DFT results

At the hybrid DFT (HSE06) level, a (11-20) film of CoNiCu3 (about 7 Å thick, with Ir for the outermost Co) shows a magnetic moment of 0.52 μB per atom.

According to HSEsol, the (010) surface of In3Al2P5 in Cm (4.0 Å film) has a theoretical direct band gap of 2.802 eV. Experimentally, In3Al2P5 (alloy, P63mc) has a band gap of 2.23 eV (nanostructure, 300 K, photoluminescence).

According to r2SCAN+SOC, substitutional In on the Ag site (next to 7 Ag and 6 Cu) in Ag5Cu3 in Pmm2, #25 (sublattice concentration 1/20) (remark: doubtful: it includes the strain energy of another functional's geometry) has a substitution energy of -0.26 eV.

At the DFT (r2SCAN) level, substitutional Ti on the Nb site in NbNi2 in Fd-3m, #227 (sublattice concentration 1/8) shows a near-Fermi-level density of states (DOS, window half-width ≈ 0.4 eV) of 0.980 states/eV per atom and an electron spin polarization in an energy window around EF of 8.87 %.

At the DFT (PBEsol) level, the MgIr4(110) surface in I4/m, #87 (17.2 Å thick film) shows a surface energy σ of 3.41 J m-2.

According to HISS+SOC, Sr2CdPAs in Cmc21, #36 has a theoretical E_gap of 1.61 eV.

According to r2SCAN+D3(BJ)-ATM, substitutional Sb on the S site in stannite copper zinc silicon sulfide in I-42m, #121 (sublattice concentration 1/16) (remark: doubtful: it includes the strain energy of another functional's geometry) has a substitution energy of 2.69 eV.

At the hybrid DFT (HSE06) level, the K2AuAgO4(010) surface in Amm2, #38 (4.3 Å thick film) shows an average distance from each atom to its closest neighbor of 2.120 Å, a geometric slab thickness excluding atomic radii of 2.479 Å and a closest atom–atom distance of 1.971 Å.

At the HSEsol level, the (100) surface of Sc5Sb4S in I4/mmm (6.0 Å film) (remark: doubtful: it includes the strain energy of another functional's geometry) shows a surface energy σ of 1.24 J m-2.

At the DFT (r2SCAN) level, substitutional Ga on the In site (next to 1 In and 11 Pd) in Pd13In3 in Amm2, #38 (sublattice concentration 1/6) shows a substitution energy of 0.03 eV.

According to PET-OMat-S+D3(BJ) (machine-learned potential), YHfCoAs2 in P63mc, #186 has a C44 of 85.59 GPa, a Poisson's ratio (Voigt–Reuss–Hill average) of 0.258, an isotropic aggregate VP of 5.008 km/s, a vt (polycrystal) of 2.859 km/s and a Debye temperature derived from elastic moduli of 359.5 K.

According to DFT (r2SCAN), Ti substituting for Bi in CsLi2BiBr6 in R-3 (1 in 4) (remark: doubtful) has a substitution energy of -2.10 eV.

According to DFT (PBEsol), the 3R-calcium digermanide(11-20) surface in R-3m, #166 (3.9 Å thick film) has a near-Fermi-level density of states (DOS, window half-width ≈ 0.2 eV) of 0.411 states/eV per atom.

At the hybrid DFT (HSE06) level, stannite-type Cu2HgSnSe4 shows a theoretical max. energy gap near EF of 0.358 eV and a theoretical occupied-unoccupied gap of 0.358 eV. In the lab, it shows a band gap of 0.17 eV (tetragonal).

According to r2SCAN+SOC, Ta3Cu in Pm-3n, #223 has a near-Fermi-level density of states (DOS, window half-width ≈ 0.4 eV) of 1.092 states/eV per atom.

According to vdW-DF2, the Y3FeAg(010) surface in P21/m, #11 (5.7 Å thick film) (remark: doubtful: it includes the strain energy of another functional's geometry) has a surface energy σ of 0.99 J m-2.

According to DFT (PBEsol), a neutral Co monovacancy in TiCoAl4 in Amm2, #38 (pure-element reservoirs, 36-atom supercell) has a defect formation energy of 1.51 eV.

According to DFT (r2SCAN), a neutral O vacancy (site 1 of 3) in LiMnBO3 in P-6 (36-atom cell, from the pure elements) (remark: not the ground state) has a defect formation energy of 6.09 eV.

At the hybrid DFT (HSE06) level, a (10-11) film of Rb2HfCl6 (about 12 Å thick ({111} on the underlying cubic axes), with Cs for the outermost Rb) shows an E_vac − E_CBM of 2.03 eV.

According to TASK, the (10-10) surface of ScAgSn in P63mc (15.8 Å film) has a vacuum work function of 4.15 eV.

At the DFT (r2SCAN) level, the Li2NiO3(010) surface in C2/m, #12 (8.4 Å thick film) (remark: doubtful: it includes the strain energy of another functional's geometry) shows a surface energy σ of 2.49 J m-2.

According to DFT (PBEsol), IrSiTe in P21/c, #14 (remark: doubtful) has an electron band mass of 0.83 m_0.

At the PBEsol+D3(BJ) level, the Au5Ag(010) surface in Cmmm, #65 (12.4 Å thick film) shows a near-Fermi-level density of states (DOS, window half-width ≈ 0.2 eV) of 0.263 states/eV per atom.

According to r2SCAN+rVV10, substitutional Ni on the Si site in Mn5Si3-type pentaniobium trisilicide (sublattice concentration 1/12) has a near-Fermi-level density of states (DOS, window half-width ≈ 0.4 eV) of 0.648 states/eV per atom.

At the hybrid DFT (HSE06) level, Al3InPAsSb2 in Amm2, #38 shows an electron band mass of 0.20 m_0.

According to HSE12, a neutral Cu interstitial in barium hexafluorostannate in Fm-3m, #225 (supercell of 32 atoms) has a theoretical occupied-unoccupied gap of 1.759 eV, a cell spin magnetic moment of 1 μB and a highest spin magnetic moment among all atomic sites of 0.309 μB.

According to DFT (r2SCAN), substitutional Ge on the C site (site 2 of 2) in dimolybdenum carbide in P-31m, #162 (sublattice concentration 1/9) has an a-axis length of 5.296 Å, a unit cell dimension c of 4.814 Å, an average distance from the dopant site to its 6 nearest neighbors of 2.398 Å and a per-atom volume change ΔV/V0 of 4.454 %.

At the DFT (r2SCAN) level, the Sc3Au2Cu(110) surface in P4/mmm, #123 (9.4 Å thick film) shows a surface energy σ of 1.28 J m-2.

At the DFT (PBEsol) level, Hf5Mn4Ga in P4/mmm, #123 shows a bulk modulus B0 of 160 GPa.

At the DFT (r2SCAN) level, substitutional Zn on the Ga site (next to 8 Ga and 4 Mn) in Mn2Ga3 in P4/m, #83 (sublattice concentration 1/18) shows an a-axis length of 6.100 Å, a unit cell dimension c of 3.816 Å, an average distance from the dopant site to its 12 nearest neighbors of 2.715 Å and a per-atom volume change ΔV/V0 of -0.309 %.

According to hybrid DFT (HSE06), ordered BaSb0.5As0.5 in Cm, #8 has a theoretical E_gap of 0.30 eV.

According to PET-OMAD-S (machine-learned potential), Y5GeTe4 in I4/m, #87 has a C44 of 12.29 GPa, a Poisson's ratio (Voigt–Reuss–Hill average) of 0.314, an isotropic aggregate VP of 4.067 km/s, a vt (polycrystal) of 2.119 km/s and a Debye temperature derived from elastic moduli of 234.6 K.